Benchmark for Mg(IO3)2 (P21)

Bulk modulus. Calculations give 34 GPa with r²SCAN+U and 33.9 GPa with r²SCAN. In the lab it is 22.2 GPa (powder, high-pressure XRD).